First-principles data

* AlN₂Sc (space group Pm), neutral Al vacancy (site 4 of 4), 32 atoms per supercell: HSE calculated largest energy gap near the Fermi level 1.501 eV, calculated HOMO-LUMO energy gap ΔEHL 0.404 eV, total spin moment per cell 3 μ_B, highest spin moment of any atom 0.617 μ_B
* BeCu2Br4 (space group I-42m): evGW@r2SCAN calculated largest energy gap near the Fermi level 4.131 eV, calculated HOMO-LUMO energy gap ΔEHL 4.131 eV
* AsPRu (space group P2/m): HSE calculated largest energy gap near the Fermi level 0.719 eV, calculated HOMO-LUMO energy gap ΔEHL 0.719 eV; vs measured: AsPRu (phase not stated): optical gap = 0.8 eV (298 K, approximate, sintered powder, diffuse reflectance)
* Br₂F₄Rb₂Se (space group I4/mmm), Ba on the Rb site, 1 of 8 replaced: r²SCAN calculated largest energy gap near the Fermi level 1.681 eV, calculated HOMO-LUMO energy gap ΔEHL 0.000 eV
* α-trisilicon tetranitride (space group P31c): vdW-DF calculated largest energy gap near the Fermi level 4.907 eV, calculated HOMO-LUMO energy gap ΔEHL 4.907 eV; vs measured: optical gap = 5.6 eV (powder, diffuse reflectance edge)
* Bi₂Se₃ (dibismuth triselenide) (space group R-3c): r2SCANh calculated largest energy gap near the Fermi level 1.208 eV, calculated HOMO-LUMO energy gap ΔEHL 1.208 eV; vs measured: Bi2Se3 (phase not stated): band gap = 0.3 eV (bulk, approximate)
* Hf₄SSe₇ (space group Pm), Ta on the Hf site (site 3 of 4), 1 of 8 replaced: HSE06+D3(BJ) (remark: doubtful) calculated largest energy gap near the Fermi level 0.516 eV, total spin moment per cell 0.500 μ_B, highest spin moment of any atom 0.232 μ_B
* Al₆As₃In₂P₅ (space group P3m1): LDA calculated largest energy gap near the Fermi level 0.748 eV, calculated HOMO-LUMO energy gap ΔEHL 0.748 eV
* cadmium tin diphosphide chalcopyrite, Hg on the Cd site, 1 of 8 replaced: GGA-PBEsol calculated largest energy gap near the Fermi level 0.252 eV, calculated HOMO-LUMO energy gap ΔEHL 0.252 eV; vs measured: undoped CdSnP2 (chalcopyrite, I-42d): band gap = 1.17 eV (direct, lowest interband transition A)
* Ge₃Pt₄SiTi₄ (space group R3m), Cu on the Pt site (site 4 of 4), 1 of 12 replaced: HISS (remark: doubtful: the cells may be in different spin or electronic states, so their differences needn't come from the stated change) calculated largest energy gap near the Fermi level 1.028 eV, total spin moment per cell 0.500 μ_B, highest spin moment of any atom 0.185 μ_B
* Br₄CdNa₂ (space group Cmmm), neutral Cd self-interstitial, 28 atoms per supercell: HISS+SOC calculated largest energy gap near the Fermi level 2.932 eV, calculated HOMO-LUMO energy gap ΔEHL 1.583 eV
* LaInO₃ (lanthanum indium oxide) (space group P6₃/mmc): evGW@r2SCAN calculated largest energy gap near the Fermi level 4.065 eV, calculated HOMO-LUMO energy gap ΔEHL 4.065 eV
* ZrSiO4 (space group I41/amd): PBEsol+SOC calculated largest energy gap near the Fermi level 4.620 eV, calculated HOMO-LUMO energy gap ΔEHL 4.620 eV; vs measured: band gap = 7.1 eV (estimate from synchrotron-excited luminescence spectra)
* 15R-zinc monosulfide: AK13 calculated largest energy gap near the Fermi level 3.779 eV, calculated HOMO-LUMO energy gap ΔEHL 3.779 eV; vs measured: ZnS (β (cubic)): band gap = 3.6 eV (direct)
* B8 baria, Ti on the Ba site, 1 of 18 replaced: HISS calculated largest energy gap near the Fermi level 3.025 eV, calculated HOMO-LUMO energy gap ΔEHL 1.492 eV; vs measured: undoped BaO (Fm-3m): band gap = 3.9 eV
* GeO₈Zr₃ (space group I-42m), Si on the O site (4-fold site), 1 of 16 replaced: RS-DDH calculated largest energy gap near the Fermi level 2.312 eV, calculated HOMO-LUMO energy gap ΔEHL 2.312 eV